Calculated properties

crystal; space group; case; theory; remark; result; measured
Nb2SSe3; -; sheet, on the lattice of Re2SSe3; DFT-r2SCAN; doubtful; work function 5.45 eV; -
cubic CsPbBr3; -; -; DFT-PBEsol; without LO-TO splitting; highest zone-center phonon frequency 103 cm⁻¹; -
Hg5S3Se2; R3m; -; Stillinger-Weber (force field); -; lowest optical phonon at the zone centre (negative if imaginary) 28.15 cm⁻¹; -
In6Se7; P21/m; +1.6% biaxial strain in the (001) plane; DFT-PBEsol; -; theoretical band gap 0.00 eV; unstrained In6Se7 (P21/m): band gap = 0.73 eV (300 K, microtransmittance)
WSeO6; P4/mmm; -; PET-OMAD-S (machine-learned potential); -; elastic constant C44 75.65 GPa; -
InGaO3; R-3; -; LDA (VWN); -; theoretical smallest direct gap 1.846 eV; InGaO3 (β-Ga2O3 type, C2/m): band gap = 3.3 eV (approximate)
trigonal ZnHg5Te6; P31m; -; PET-OMAD-S (machine-learned potential); -; lowest optical phonon at the zone centre (negative if imaginary) 18.97 cm⁻¹; -
monoclinic MgCdCl4; P2/m; -; PBEsol+D3; -; lowest optical phonon at the zone centre (negative if imaginary) 65.57 cm⁻¹; -
trigonal Se; P3121; uniaxially strained by +2% along [11-20]; r²SCAN+D3(BJ); -; theoretical band gap 1.12 eV; unstrained Se (grey (trigonal), P3121): band gap = 1.8 eV
tetragonal Pb5C2Ge3; I-4m2; -; PET-OMAD-S (machine-learned potential); -; lowest optical phonon at the zone centre (negative if imaginary) 17.17 cm⁻¹; -
rutile SnO2; -; -; DFT-PBEsol; -; lowest optical phonon at the zone centre (negative if imaginary) 103.3 cm⁻¹; -
Pb2SSe; R-3m; -; DFT-PBE; -; "density 7.640 g/cm³; mean distance to the nearest neighbour 3.037 Å; lattice constant a 4.322 Å; lattice constant c 21.18 Å; mean distance from the Pb site to its 6 nearest neighbours 3.057 Å"; -
Na2PdC2; P-3m1; +2.4% biaxial strain in the (0001) plane, other dimensions held; DFT-PBEsol; doubtful; hole mass (harmonic mean over directions) 0.730 m_e; -
rhombohedral RuNiSi4; R-3m; -; DFT-PBEsol; -; bulk modulus 166 GPa; -
tetragonal Hf3ZrO8; I-42m; in the Hf3TiO8 lattice; rVV10+U; doubtful; hole mass (harmonic mean over directions) 1.262 m_e; -
cubic ZrI4; P-43m; -1% equibiaxial strain in (001); PBE0@PBE; -; theoretical smallest direct gap 4.625 eV; -
HfZr2SnO8; P-4m2; -; DFT-PBE; -; theoretical smallest direct gap 2.404 eV; -
PtS2; Pnnm; -; DFT-PBEsol; -; "density 8.136 g/cm³; mean distance to the nearest neighbour 2.390 Å; lattice constant a 5.254 Å; lattice constant b 5.466 Å; lattice constant c 3.684 Å; mean distance from the Pt site to its 6 nearest neighbours 2.397 Å"; PtS2 (hexagonal, P-3m1): density = 7.66 g/cm³ (powder)
MgCdZn8O10; P3m1; +2% uniaxial strain along [1-100], other dimensions held; DFT-PBEsol; -; theoretical smallest direct gap 0.243 eV; -
VWMoSi6; Fmm2; +2.25% shear strain between [100] and [010]; DFT-PBE; -; theoretical band gap 0.00 eV; -
Pb2ZrHfO6; Fm-3m; -; DFT-HSE06; -; theoretical band gap 3.49 eV; -
orthorhombic ZrTiN2Cl2; Pmm2; -; PET-OMAD-S+D3(BJ) (machine-learned potential); -; "shear modulus (Hill average) 37.28 GPa; Young's modulus (Hill average) 90.59 GPa"; -
cubic W7Mo; Pm-3; -; PET-MAD-S 1.6 (machine-learned potential); -; volume 16.1 Å³ per atom; -
tetragonal K2TaSbO6; P4/mmm; -; PET-MAD-S 1.6 (machine-learned potential); -; bulk modulus 177 GPa; -
monoclinic In5GaNAs5; Cm; -; DFT-HSE06; doubtful: the step to a band edge, which was taken from another method's bands, may not hold here; theoretical band gap 0.00 eV; -
tetragonal Co3Pt2Ni3; P-4m2; -1.6% equibiaxial strain in (001); rSCAN; doubtful; volume 11.8 Å³ per atom; -
trigonal Sn2GeSeTe2; P-3m1; +1.2% shear, axes [0001] and [1-100]; optB88-vdW; -; "energy relative to the unstrained cell 0.601 meV/atom; shear stress 0.527 GPa"; -
orthorhombic GaAlNAs; Pmm2; -; PBE+D3(BJ); -; volume 16.2 Å³ per atom; -
forsterite (Mg2SiO4); Pnma; at 6 GPa; HSE06@PBE; -; theoretical band gap 6.94 eV; Mg2SiO4 (forsterite, Pnma) at ambient pressure: optical gap = 7.5 eV (single crystal, onset of absorption, possibly excitonic, band gap may be higher, optical transmission)
trigonal SnSi4C5; P3m1; +3.38% shear, axes [1-100] and [11-20]; DFT-PBE; -; "mean distance to the nearest neighbour 1.908 Å; shortest distance from C to its first shell of neighbours 1.850 Å; longest distance from C to its first shell of neighbours 2.067 Å"; -
hexagonal Li6PAs; P-6m2; +3% equibiaxial strain in (10-10); SCAN; -; mean electron effective mass 0.32 electron masses; -
trigonal ZrSi7C8; P3m1; -; DFT-r2SCAN; -; volume 11.0 Å³ per atom; -